Formula  Symmetry  Case  expt.  Method  Remark  Result
1T-zirconium diselenide  -  -  -  SCAN  doubtful: it includes the strain energy of another functional's geometry  ΔE relative to R-3m -6.83 meV atom⁻¹
tungsten carbide  P2_1/m, #11  -  WC (P-6m2): volume 10.32 Å³/atom (diffraction)  DFT-r2SCAN  -  volume 11 Å³ per atom
copper silver tin antimonide (Cu2Ag2SnSb)  P4mm, #99  -  -  r2SCAN+rVV10  -  average DOS within approximately ±0.2 eV of the Fermi level 0.289 states/eV per atom
BaPbBr4  P-1  -  -  RS-DDH+SOC  -  theoretical band gap 4.1 eV
Ti-W-In compound Ti2WIn  P4/mmm, #123  uniaxial [110] strain of +3%, laterally clamped  -  DFT-r2SCAN  -  average nearest-neighbor distance 2.779 Å; minimum first-shell coordination distance d_min of In 2.937 Å; longest In bond length in the first coordination shell 3.342 Å
ordered Mg0.2Zn0.8Te  I-4, #82  -  -  DFT-r2SCAN  -  mean clamped-ion dielectric constant 7.151; polarization-averaged long-wavelength refractive index 2.674
titanium indium nitride (Ti2InN)  R-3m, #166  -  -  SCAN  -  average DOS within approximately ±0.2 eV of the Fermi level 0.603 states/eV per atom; mean carrier speed at the Fermi energy 2.637 10⁵ m/s
ZrNb2ReS8  P3m1  -  -  rVV10  -  compression modulus 51 GPa
scandium aluminum nitride (Sc2AlN3)  I4/mmm, #139  -1% biaxial strain parallel to (001)  -  DFT-HSE06  -  strain component in the direction normal to (001) 0.690 %
Pb2ZrNbO6  R3m  -  -  DFT (LDA)  -  volume 13 Å³ per atom
cesium potassium indium chloride (CsK2InCl6)  R3, #146  -  -  B3PW91  -  theoretical band gap 5.4 eV
Ir-Rh-In compound IrRhIn2  P4/mmm, #123  -  -  r2SCAN+rVV10+SOC  -  enthalpy of formation -0.3 eV per atom
cadmium lead arsenide (CdPb2As2)  R-3m, #166  -  -  DFT (LDA)  without LO-TO splitting  ω_max(Γ) 163 cm⁻¹
As2 Bi1 Gd3  P-3m1, #164  -  -  rMS-RPBEl  doubtful: it includes the strain energy of another functional's geometry  enthalpy of formation -1.3 eV per atom
Sr3MgO  Pm-3m  -  -  LDA+SOC  -  average DOS within approximately ±0.2 eV of the Fermi level 0.773 states/eV per atom
Ge4 Hf1 Ni4 Ti2 Zr1  Pm, #6  under +3.38% shear between [010] and [001]  -  DFT-r2SCAN  -  E_strain 5.144 meV atom⁻¹; shear component of the stress tensor 3.099 GPa